AuCuIn2Se4 in I-4 / BEEF-vdW / atomic volume: 27.7 Å³/atom
tetragonal BaMgPt<sub>2</sub>Al in No. 119 / SCAN / atomic volume: 21.5 Å³/atom
V4ZnSnC2 in P-6m2 / r2SCAN meta-GGA / atomic volume: 12.6 Å³/atom
Ni2AgAl in Fmmm / HSE06 hybrid DFT / atomic volume: 12.8 Å³/atom
trigonal Hf<sub>2</sub>VNbN<sub>4</sub> in No. 156 / MACE-MPA-0 (machine-learned potential) / atomic volume: 10.8 Å³/atom
orthorhombic BaSrCdAs<sub>2</sub> in No. 36 / PET-OMat-S (machine-learned potential) / atomic volume: 31.3 Å³/atom
chalcopyrite CuBSe<sub>2</sub> in No. 122 / SOGGA11 / atomic volume: 16.8 Å³/atom
La4Ag3Zn in P4/mmm, at 4 GPa / vdW-DF3-opt2 / atomic volume: 25.0 Å³/atom
orthorhombic Lu<sub>3</sub>ScS<sub>3</sub>O<sub>4</sub> in No. 38 / SevenNet-l3i5 (machine-learned potential) / atomic volume: 15.6 Å³/atom
alpha-tin in No. 227, -1% biaxial strain in the (111) plane / optB88-vdW / atomic volume: 36.1 Å³/atom [lab value: unstrained Sn (Fd-3m): volume 34.19 Å³/atom (diffraction)]
trigonal NaLiTa<sub>2</sub>S<sub>4</sub> in No. 164 / TPSS / atomic volume: 16.7 Å³/atom
zinc-blende BeS in F-43m / MACE-MPA-0+D3(BJ) (machine-learned potential) / atomic volume: 13.9 Å³/atom